Pd8NbTi3 (space group No. 71) by PET-MAD-S 1.6 (machine-learned potential) => formation energy -0.6 eV/atom
Mg2Cd3SeTe4 (space group No. 119), at p = 1 GPa by hybrid DFT (HSE06) => calculated band gap 2.0 eV
TiIn3 (space group I4/mmm) by MACE-MPA-0 (machine-learned potential) => volume 21 Å³/atom
VN (space group No. 189) by SevenNet-0 (machine-learned potential) => volume 9 Å³/atom; vs experiment: VN (Fm-3m): volume 8.82 Å³/atom (293 K, diffraction)
GaNaGeSe3S (space group No. 1) by PET-OMAD-S (machine-learned potential) => transverse speed of sound in a polycrystal 1.665 km/s, elastic Debye temperature 185.3 K
ZrGeS2Se2 (space group No. 164) by r²SCAN+rVV10 => lowest optical phonon at the zone centre (negative if imaginary) 25.17 cm⁻¹
Ca2STe (space group No. 160) by DFT-PBEsol => elastic constant C11 38.79 GPa, elastic constant C12 27.61 GPa, elastic constant C13 26.36 GPa, elastic constant C33 51.71 GPa, elastic constant C44 -0.09 GPa
HfSn4S10 (space group C2/m) by rVV10 => volume 24 Å³/atom